| Formula | Space group | Case | measured | Functional | Remark | Net moment [μB per atom] |
|---|---|---|---|---|---|---|
| RhCo₃Ag₃Cu | P4̄m2 | - | - | GGA-PBEsol | - | 0.7 |
| BaLaFeTaO6 | Cm | - | - | GGA-PBEsol | - | 0.4 |
| Rh₄CoPtAl₆ | P4/mmm | - | - | WC | - | 0.0 |
| NaCrSe₂ | P3̄m1 | at 1.5 GPa | NaCrSe2 (R-3m) at ambient pressure: saturation moment per atom = 0.75 μB (single crystal, in a saturating field, 2 K, SQUID magnetometry) | r²SCAN | - | 0.8 |
| MnIrO₄ | P2/m | +2% biaxial strain in the (100) plane, other dimensions held | - | r²SCAN+rVV10 | doubtful | 0.3 |
| Hf2MnCo3 | P63/mmc | - | - | r²SCAN | not the ground state | 0.8 |
| Y₅CoAg₄ | P4/mmm | - | - | r²SCAN | - | 0.1 |
| Mn₃Sn₂ | Pnma | - | - | BLYP | - | 1.3 |
| Sr2FePbO6 | I4/m | - | - | GGA-PBEsol | not the ground state | 0.3 |
| LiLa₂RuO₆ | P2₁/c | +1% uniaxial strain along [100] | - | GGA-PBEsol | - | 0.3 |
| Mn₆SiGeC₂ | I4̄2m | - | - | HSE06 | doubtful: it relaxed to a cell whose proportions differ from the given one's by over 8% | 2.4 |
| WPt₂Co | Cmcm | at 6 GPa | - | LDA | - | 0.1 |
| Co2Pt2Ni3 | R-3m | -2.4% uniaxial strain along [1-100] | - | r²SCAN | - | 1.0 |
| Ba2PtNiO6 | R-3 | on the lattice of Sr2PtNiO6 | - | AM05 | - | 0.2 |
| VGeO4 | Cmmm | - | - | SOGGA11 | - | 0.2 |
| Hf₄Fe₃Rh | P4/mmm | - | - | r²SCAN | - | 0.1 |